DFT results

[r²SCAN] Ca3Pb (Pm-3m): total magnetic moment per atom = 0.00 Bohr magnetons per atom
[r²SCAN] Hg2InNbF6 (R3): enthalpy of formation = -2.39 eV/atom
[r2SCAN+rVV10] Na₂Li₃Hg₂Bi₅ (No. 107): fraction of incident solar radiation absorbed by a flat surface = 24 %, Q_LSP (−ε′/ε″) at 633 nm = 2.20, optical reflectivity at a wavelength of 633 nm = 67 %, visible light transmission (VLT) at 10 nm film thickness = 52 %, polarization contrast in reflectance at 633 nm = 65 points
[r2SCAN+rVV10] Ho₂CuSb₄ (No. 49): ωp (maximum over directions) = 5.97 eV, plasma frequency spread Δωp (max − min) = 3.60 eV
[PBE] SrGa2P2 (R-3m): V/N = 22.9 A^3/atom
[r2SCAN+rVV10, averaged at 300 K] ZnIn₂S₄ (No. 156): average hole effective mass = 0.83 m₀
[r2SCAN+rVV10] CaCuSi (No. 194): width of the transparency window above the lowest plasmon = 0.00 eV, bandwidth of hyperbolic dispersion = 0.19 eV, C* = 5, lightness in CIE L*a*b* colour space = 85, CIE a* = -5, CIELAB b* = 2
[r²SCAN] ordered LiBeSb₀.₅As₀.₅ (No. 115): mass density = 4.15 g/cm3, energy relative to competing phases = 65 meV/atom, E_coh = 3.09 eV/atom
[r²SCAN] ordered RbTlI₂.₅Br₁.₅ (No. 99): mass density = 4.58 g/cm3, energy relative to competing phases = 20 meV/atom, E_coh = 2.27 eV/atom
[r2SCAN with the coupling to phonons] LaI (P63/mmc): r2SCAN Sommerfeld coefficient = 2.60 mJ/(mol K²)
[r2SCAN, of the electrons alone, at long wavelengths] Ag₂GeS₃ (No. 36): birefringence δ = 0.149, index of refraction (n) = 2.689
[r2SCAN+rVV10] LiHgBS₃ (No. 188): enthalpy of formation = -0.66 eV/atom
[PBEsol] CoAsO₄ (No. 109): enthalpy of formation = -1.18 eV/atom
[r2SCAN+rVV10] NbNS (No. 11): εs = 57.7
[r2SCAN, from the optical spectrum] ordered Mg₀.₂Zn₀.₈Ag (No. 20): conduction-electron plasma energy = 4.39 eV
[Boltzmann equation in PET-MAD, on a structure that the potential relaxed and DFT didn't] scheelite-type ZrSiO₄, temperature: 300, grain: 20: average phonon thermal conductivity at room temperature from Boltzmann transport with an ML potential = 15.88 W/(m K), phonon thermal conductivity in the direction of highest conductivity at room temperature from Boltzmann transport calculations with an ML potential = 18.36 W/(m K), LTC in the most thermally resistive direction at room temperature from the phonon Boltzmann equation with MLIP force constants = 10.91 W/(m K), ratio of κL along the most conductive direction to that along the least conductive at room temperature (Boltzmann transport, ML interatomic potential) = 1.68, mean phonon thermal conductivity κph at room temperature for isotopically pure material (Boltzmann transport, machine-learned force field) = 16.21 W/(m K), average phonon broadening relative to mode frequency at room temperature from the BTE with a machine-learning force field = 0.9 % [experimental value: ZrSiO4 (zircon, I41/amd): thermal conductivity = 5.7 W/(m K) (293 K)]
[r²SCAN] RbTaWN₄ (No. 7): total magnetic moment per atom = 0.00 Bohr magnetons per atom
[PBEsol] tetradymite-type Hf₂PTe₂ (No. 166): electron-phonon resistivity at 300 K = 34.7 uOhm cm
[linear response in PBEsol] WP (No. 109): total EPC strength = 0.62 [experimental value: WP (Pnma): electron–phonon coupling constant = 0.453 (single crystal, by McMillan's formula, McMillan formula)]
[a learned potential, harmonic, on a structure that the potential relaxed and DFT didn't] LiPd2H2 (I4/mmm), element: H: frequency of the softest zone-centre optic mode with a machine-learning interatomic potential (negative when imaginary) = 67 cm^-1, maximum phonon frequency at Γ from a machine-learned interatomic potential (no NAC) = 828 cm^-1, lowest cell-doubling zone-boundary phonon frequency (MLIP, imaginary modes shown as negative) = 39 cm^-1, most negative phonon frequency (MLIP, 0 if no imaginary modes) = 0 cm^-1, phonon ω_max (MLIP) = 869 cm^-1, average phonon frequency from a machine-learning interatomic potential = 393 cm^-1
[r²SCAN] LaNbO4 (Cmc21): mass density = 5.98 g/cm3, energy relative to competing phases = 33 meV/atom, E_coh = 7.01 eV/atom [experimental value: LaNbO4 (monoclinic, C2/c): density = 5.906 g/cm³ (powder, X-ray density, XRD unit cell)]
[r2SCAN+rVV10] NdY₂O₃Br₃ (No. 164): V/N = 21.5 A^3/atom
[PBEsol] ScAl₃O₆ (No. 1): total magnetic moment per atom = 0.00 Bohr magnetons per atom
[r2SCAN+rVV10, for the best-conducting or the mean polarisation] ZnC₅ (No. 164): ħω_p of the lowest plasmon (most conductive polarisation or polarisation average) = 7.63 eV